Calculated properties

[HSE] γ-LaB3O6: ΔH_f = -2.9 eV/atom
[r2SCAN+rVV10] KTl2AlF6 in Fm-3m: ΔH_f = -3.0 eV/atom
[r2SCAN+rVV10] MoB2S4 in P63/mmc: ΔH_f = -0.7 eV/atom
[r2SCAN+U] triclinic ordered W0.5Mo0.5O3 in P-1, No. 2: ΔH_f = -2.0 eV/atom
[r2SCAN+rVV10] 2H-TaLiSe2: ΔH_f = -1.2 eV/atom
[r²SCAN] VW2B6 in R-3m: ΔH_f = -0.5 eV/atom
[HSE] Mg2Nb2O7 in C2/m: ΔH_f = -2.8 eV/atom
[r²SCAN] monoclinic Sc4YNd2CaTe8 in C2/m, No. 12, non-spin-polarized: ΔH_f = -1.5 eV/atom
[r²SCAN] L12 GaFe3 in Pm-3m, No. 221: ΔH_f = -0.1 eV/atom
[r2SCAN+rVV10] orthorhombic AlAgCs2Sb2 in Ibam, No. 72: ΔH_f = -0.5 eV/atom
[HSE] monoclinic W3Te4Se2 in C2/c, No. 15: ΔH_f = -0.3 eV/atom
[r²SCAN] BeIn4Se7 in C2: ΔH_f = -0.7 eV/atom
[r2SCAN+U] cubic Mo2Ga3Lu3O12 in Ia-3d, No. 230: ΔH_f = -2.8 eV/atom
[r²SCAN] tetragonal PdCa2Na7 in P4/mmm, No. 123: ΔH_f = -0.1 eV/atom
[GGA-PBEsol] orthorhombic Pd3S in Cmcm, No. 63: ΔH_f = -0.3 eV/atom
[r²SCAN] tetragonal ZnMoTi2 in P4/mmm, No. 123: ΔH_f = -0.2 eV/atom
[r2SCAN+U] tetragonal MnZn4O5 in I-4m2, No. 119: ΔH_f = -1.8 eV/atom
[r2SCAN+rVV10] gamma'-MoC in P63/mmc, No. 194: ΔH_f = 0.0 eV/atom; vs lab value: MoC (phase not stated): formation enthalpy -28.5 kJ/mol (298.15 K)
[HSE] SrLaNb2O3N3 in Pm: ΔH_f = -2.2 eV/atom
[r²SCAN] triclinic TiAl2O5 in P-1, No. 2, non-spin-polarized: ΔH_f = -3.3 eV/atom; vs lab value: TiAl2O5 (Cmcm): formation enthalpy -2625.5 kJ/mol (298 K)
[r2SCAN+U] trigonal Mo4Tl2O13 in P31c, No. 159: ΔH_f = -1.8 eV/atom
[r²SCAN] rhombohedral PdSi12As6 in R-3, No. 148: ΔH_f = 0.0 eV/atom
[r2SCAN+U] orthorhombic NiK2O3 in Cmcm, No. 63: ΔH_f = -1.2 eV/atom
[r2SCAN+U] orthorhombic VB2O5 in Amm2, No. 38: ΔH_f = -2.5 eV/atom
[r2SCAN+rVV10] rhombohedral Ba2K2Te3 in R-3m, No. 166: ΔH_f = -1.6 eV/atom
[r²SCAN] Y5NiSe4 in I4/m: ΔH_f = -1.7 eV/atom
[GGA-PBEsol] rhombohedral Rh3Mg2Sb in R-3m, No. 166: ΔH_f = -0.4 eV/atom
[r²SCAN] orthorhombic AlZnGeN3 in C222, No. 21: ΔH_f = -0.7 eV/atom
[r2SCAN+rVV10] orthorhombic ordered YSn0.5Si0.5Te3 in Cmc21, No. 36: ΔH_f = -0.9 eV/atom
[r²SCAN] tetragonal FeCuSe2 in I-42d, No. 122: ΔH_f = -0.4 eV/atom
[r²SCAN] 24R-SiC: ΔH_f = -0.3 eV/atom; vs lab value: SiC (F-43m): formation enthalpy -73.1 kJ/mol, or -0.379 eV per atom (give or take 0.033, at 298 K)
[r2SCAN+U] PrCuO3 in R-3c: ΔH_f = -2.2 eV/atom